Simulation summary

* MnCu2Zn6 (space group C2/m), (010) surface, 3.8 Å film: DFT (PBEsol) (remark: not the ground state) net magnetic moment μ 0.4 μ_B/atom
* Hf₅CN₄ (space group I4/mmm, tetragonal), neutral Hf vacancy defect (VHf) (next to 1 C and 5 N), 50-atom cell: r2SCAN meta-GGA mean outward displacement of first-shell atoms from the defect site 0.110 angstrom, greatest distance moved by any host atom 0.125 angstrom
* Ca₂Pt₇ZnP₃ (space group I-4m2, tetragonal): r²SCAN+SOC near-Fermi-level density of states (DOS, window half-width ≈ 0.4 eV) 0.310 states/eV per atom
* Ti₄MoNi (space group P4/mmm, tetragonal): DFT (PBEsol) enthalpy of formation -0.2 eV/atom
* Ti₄NiCu (space group P4/mmm, tetragonal): HISS near-Fermi-level density of states (DOS, window half-width ≈ 0.4 eV) 0.480 states/eV per atom
* Ag₂ZnGeSe₃Te (space group Amm2, orthorhombic): HSE06 hybrid DFT (remark: doubtful: it includes the strain energy of another functional's geometry) enthalpy of formation -0.3 eV/atom
* La₂LuScO₆ (space group P3m1, trigonal): SevenNet-l3i5+D3(BJ) (machine-learned potential) lowest ω_opt(Γ) (< 0 if imaginary) 57.66 cm⁻¹
* α-NiMoO₄ (space group C2/m, monoclinic): r2SCAN meta-GGA cell parameter a 9.561 angstrom, lattice constant b 8.746 angstrom, unit cell dimension c 7.634 angstrom, conventional unit cell angle β 114.0 ° [experiment: a = 9.566, b = 8.734, c = 7.649 Å (single crystal, 298 K, X-ray diffraction, on the paper's own axes)]
* beta-KP₂BiSe₆, neutral Se vacancy defect (VSe) (site 2 of 6), 40-atom cell: HSE06 hybrid DFT calculated largest gap near EF 2.228 eV, calculated gap between the highest occupied and lowest unoccupied levels 2.228 eV
* La₂NiAl₄Ge₂ (100) surface (space group I4/mmm, tetragonal), 4.2 Å film: r2SCAN meta-GGA near-Fermi-level density of states (DOS, window half-width ≈ 0.2 eV) 0.560 states/eV per atom
* AuAlSeS (space group Cm): r²SCAN+SOC mean atomic volume 21 Å^3/atom
* HfRhPtIn (100) surface (space group I-4m2, tetragonal), 4.2 Å film: HSEsol+SOC near-Fermi-level density of states (DOS, window half-width ≈ 0.2 eV) 0.318 states/eV per atom